Formula; Symmetry; System; Theory; Cell volume per atom [A^3/atom]; expt.
Sc2InGaSe6; P-6m2; -; DFT-LDA; 24.9; -
In2BAlN4; I-4; +2% biaxial strain in the (001) plane; PBE+D4; 11.3; -
ZrSiC2; P3m1, trigonal; -; DFT (PBE); 13.5; -
beta-Si3N4; -; -; DFT (PBEsol); 10.5; volume = 10.39 Å³/atom (200 K, diffraction)
CaBa4O5; I4/mmm, tetragonal; -0.8% (100) biaxial strain; DFT (PBE); 20.6; -
AlBNP; P3m1, trigonal; -; DFT-LDA; 11.3; -
ilmenite-type ZnGeO3; R-3, rhombohedral; -; DFT (PBE); 10.3; -
24R-SiC; R3m, rhombohedral; +3% (0001) biaxial strain; DFT (PBEsol); 10.9; unstrained SiC (24-layer polytype, R3m): volume = 10.37 Å³/atom (diffraction)
chalcopyrite ZnGeSb2; I-42d, tetragonal; -; PET-OMAD-S (machine-learned potential); 28.1; -
Al3P2As; P3m1, trigonal; -; DFT (PBE); 21.7; -
Ge2SnSiO8; Pm, monoclinic; +0.5% (001) biaxial strain; rigid-ion Morse (force field); 9.8; -
high quartz (SiO2); -; +1.2% (10-10) biaxial strain; non-SCC DFTB (tight binding); 13.2; unstrained SiO2 (P6222): volume = 13.23 Å³/atom (diffraction)
SnGeSi2O8; P1; +1.2% biaxial strain in the (001) plane; rigid-ion Morse (force field); 17.3; -
Hf7ZrC8; C2/m; at 10 GPa; PET-OMat-S (machine-learned potential); 12.1; -
cubic HfO2; -; -; DFT-LDA; 10.3; volume = 11.15 Å³/atom (diffraction)
Sb; Pm-3m; -; PBE+D4; 29.4; volume = 31.55 Å³/atom (diffraction)
Pb4NbSc; I422, tetragonal; -; PET-OMat-S (machine-learned potential); 26.1; -
bcc Mo; -; -; r2SCAN meta-GGA; 15.7; volume = 15.59 Å³/atom (diffraction)
CaB6; Pm-3m; +0.8% biaxial strain in the (110) plane; PET-OMat-S+D3(BJ) (machine-learned potential); 10.0; unstrained CaB6 (Pm-3m): volume = 10.21 Å³/atom (diffraction)
Ga4AsSb3; Fmm2; -; MACE-MPA-0 (machine-learned potential); 28.2; -
SnCl4; P2/c, monoclinic; -; DFT-LDA; 24.4; -
TaBiPb2O6; P4/mmm, tetragonal; -; DFT (PBE); 15.7; -
HfCaO2F2; R3m, rhombohedral; under uniaxial strain of -0.8% in the [11-20] direction; DFT-LDA; 11.6; -
Zn3PBi; Pmmm, orthorhombic; 16 GPa; DFT (PBEsol); 17.3; -
RuMoN2; P3m1, trigonal; 15 GPa; r2SCAN meta-GGA; 9.7; -
Nb4TiCN4; R3m; -; PET-OMat-S (machine-learned potential); 10.9; -
BiSbO4; Cmmm; -; DFT (PBE); 14.8; BiSbO4 (C2/c): volume = 12.86 Å³/atom (293 K, diffraction)
ZrHfN2; Pmmn, orthorhombic; -; DFT (PBEsol); 11.6; -
TiZrO4; P-4m2, tetragonal; 3 GPa; PET-MAD-S 1.6 (machine-learned potential); 10.4; -
Sn5S4Se; Immm, orthorhombic; -; TPSS; 25.1; -
MnS; P63/mmc; at 5 GPa; PET-OMat-S (machine-learned potential); 14.1; MnS (F-43m) at ambient pressure: volume = 21.95 Å³/atom (diffraction)
cubic TiBaO3; Pm-3m, cubic; -1.5% (001) biaxial strain; rigid-ion Morse (force field); 12.7; unstrained TiBaO3 (Pm-3m): volume = 12.89 Å³/atom (diffraction)